LDA run on Nb finished: atomic volume = 17 Å³ per atom [measured: volume 18.56 Å³/atom (diffraction)]
LDA run on WMoS2Te2 [P-6m2, No. 187] finished: B_0 = 57 GPa
PBEsol run on InMnCl3 [R3m, No. 160] (remark: not the ground state; doubtful) finished: average electron effective mass = 1.31 m₀
PBEsol run on Ge3C [P3m1] finished: elastic constant C13 = 54.48 GPa, elastic constant C33 = 229.3 GPa, elastic constant C44 = 50.51 GPa, VRH Poisson's ratio = 0.281, theoretical Vickers hardness (H_v, empirical model) = 7.317 GPa, longitudinal sound velocity v_l (polycrystalline) = 5.318 km s⁻¹
BLYP run on InAuO [Cmme, No. 67] finished: formation energy from the elements = -0.4 eV per atom
PBEsol run on InAlO3 [R3, No. 146] finished: average electron effective mass = 0.28 m₀
PBEsol run on Hf3TiS8, sheet finished: calculated lowest direct band-gap energy E_dir = 0.552 eV
PET-OMat-S (machine-learned potential) run on Al6PAs2Sb3 [P3m1, No. 156] finished: atomic volume = 26 Å³ per atom